L10 NiFe ([001] axis strained uniaxially by +1.2%) was studied in EAM (force field), where its average volume per atom equals 10 Å³/atom. In experiments on unstrained NiFe (P4/mmm), the volume is 11.49 Å³/atom (diffraction).
Al4Ga3BN8 (space group No. 156) was studied in DFT-r2SCAN, where its average volume per atom equals 10 Å³/atom.